HSE gives O6 Pb2 Ti1 Zr1 (space group P4mm) (remark: without LO-TO splitting) a highest zone-center phonon of 788 cm⁻¹.

r²SCAN+rVV10 predicts that Cd14 Se16 Sn1 (space group Cm) (remark: without LO-TO splitting) has a highest zone-center phonon of 240 cm⁻¹.

r²SCAN predicts that Ga1 O3 Sc1 (space group P6_3cm) (remark: without LO-TO splitting) has a highest zone-center phonon of 718 cm⁻¹.

r²SCAN+rVV10 gives Mg12 Tc1 Te16 Zn3 (space group I-43m) (remark: without LO-TO splitting) a highest zone-center phonon of 275 cm⁻¹.

HSE gives Ga1 Gd2 O6 Sc1 (space group P2_1/c) (remark: without LO-TO splitting) a highest zone-center phonon of 679 cm⁻¹.

HSE predicts that SrTa2O6 (space group Aea2) (remark: without LO-TO splitting) has a highest zone-center phonon of 910 cm⁻¹.

r²SCAN predicts that O6 Sr2 Ta1 Y1 (space group P2_1/c) (remark: without LO-TO splitting) has a highest zone-center phonon of 800 cm⁻¹.

r²SCAN gives O6 Te2 Zr1 (space group P2_1/c) (remark: without LO-TO splitting) a highest zone-center phonon of 875 cm⁻¹.

r²SCAN predicts that A-type Y2O3 (space group P-3m1) (remark: without LO-TO splitting) has a highest zone-center phonon of 504 cm⁻¹. In experiments on Y2O3 (Ia-3), the highest zone-centre phonon is 592 cm⁻¹ (powder, Raman).

r²SCANh predicts that Al1 Ca7 O48 Sb1 Sr16 W7 (space group P1) (remark: without LO-TO splitting) has a highest zone-center phonon of 851 cm⁻¹.

HSE gives Al1 O3 Sc1 (space group Pnma) (remark: without LO-TO splitting) a highest zone-center phonon of 821 cm⁻¹.

HSE predicts that TaBO4 (space group I41/amd) (remark: without LO-TO splitting) has a highest zone-center phonon of 1014 cm⁻¹.

r²SCAN predicts that cubic Lu2Ge2O7 (remark: without LO-TO splitting) has a highest zone-center phonon of 783 cm⁻¹.

r²SCAN gives Zr3GeO8 (space group I-42m) (remark: without LO-TO splitting) a highest zone-center phonon of 756 cm⁻¹.

r²SCAN+rVV10 predicts that H1 Na5 O3 (space group Cmc2_1) (remark: without LO-TO splitting) has a highest zone-center phonon of 3612 cm⁻¹.

HSE predicts that Gd2 O5 Ti1 (space group P2_1/c) (remark: without LO-TO splitting) has a highest zone-center phonon of 848 cm⁻¹.

r²SCAN gives Be1 O7 Pb2 Si2 (space group P4_2/mnm) (remark: without LO-TO splitting) a highest zone-center phonon of 1053 cm⁻¹.

r²SCAN gives Al2 Lu1 O6 Y1 (space group Pmn2_1) (remark: without LO-TO splitting) a highest zone-center phonon of 734 cm⁻¹.

HSE gives Hf1 La1 O6 Ta1 (space group Pna2_1) (remark: without LO-TO splitting) a highest zone-center phonon of 852 cm⁻¹.

r²SCAN+U predicts that O5 Tl4 W1 (space group I4) (remark: without LO-TO splitting) has a highest zone-center phonon of 752 cm⁻¹.

r²SCAN predicts that B2 Hf2 O7 (space group Pnma) (remark: without LO-TO splitting) has a highest zone-center phonon of 1122 cm⁻¹.

r²SCAN+rVV10 gives LiInHfZrS6 (space group C2/c) (remark: without LO-TO splitting) a highest zone-center phonon of 410 cm⁻¹.

HSEsol gives La1 O4 Ta1 (space group Pna2_1) (remark: without LO-TO splitting) a highest zone-center phonon of 908 cm⁻¹. Measurements on La1 O4 Ta1 (P21/c) find a highest zone-centre phonon of 832 cm⁻¹ (polycrystal, 97.5% dense, infrared reflectivity fit).

r²SCAN+U predicts that GaMoO3 (space group C2/c) (remark: without LO-TO splitting) has a highest zone-center phonon of 797 cm⁻¹.

HSE gives O5 Si1 Sn1 Sr1 (space group C2/c) (remark: without LO-TO splitting) a highest zone-center phonon of 949 cm⁻¹.

r²SCAN gives Ca2 F1 Mg1 O5 Ta1 (space group Pc) (remark: without LO-TO splitting) a highest zone-center phonon of 816 cm⁻¹.

r²SCAN predicts that KHg4Ga5S12 (space group P1) (remark: without LO-TO splitting) has a highest zone-center phonon of 377 cm⁻¹.

HSE gives rhombohedral LaAlO3 (space group R-3c) (remark: without LO-TO splitting) a highest zone-center phonon of 771 cm⁻¹.

r²SCAN predicts that Mg2Hf5O12 (space group P1) (remark: without LO-TO splitting) has a highest zone-center phonon of 733 cm⁻¹.